DFT results

Task: estimate the DFT-r2SCAN result for NbMo4 (C2/m).
Answer: density of states within about 0.2 eV of the Fermi level 0.498 states/eV per atom

Task: estimate the DFT-HSE06 result for Ta4Mo3 (P6/mmm).
Answer: calculated band gap 0.00 eV

Task: estimate the DFT-HSE06 result for tetragonal scandium lead tantalum oxide (ScPb2TaO6) (I4/m, no. 87).
Answer: volume 13.3 Å³ per atom

Q: What does rVV10 give for orthorhombic C2N2S3 (Pnma, no. 62) (under 8 GPa pressure)?
A: The volume is 14.6 Å³ per atom.
Measurements on C2N2S3 (Pnma) at ambient pressure find a volume of 20.20 Å³/atom (diffraction).

Q: What does DFT-HSE06 give for monoclinic Sc2In2As3F3 (C2, no. 5) (fixed Sc2In2P3F3 cell)?
A: The calculated band gap is 0.64 eV.

Task: estimate the PET-OMAD-S (machine-learned potential) result for orthorhombic MgIn2GeN4 (Pmm2, no. 25).
Answer: lowest optical phonon at the zone centre (negative if imaginary) -328.0 cm⁻¹

Task: estimate the optB88-vdW result for trigonal ordered Hf0.5Zr1.5SnAs (P3m1, no. 156) (remark: doubtful: it includes the strain energy of another functional's geometry).
Answer: formation energy -0.72 eV per atom

Q: What does MACE-MPA-0 (machine-learned potential) give for orthorhombic AlB4Sb5 (Imm2, no. 44)?
A: The elastic Debye temperature is 338.7 K.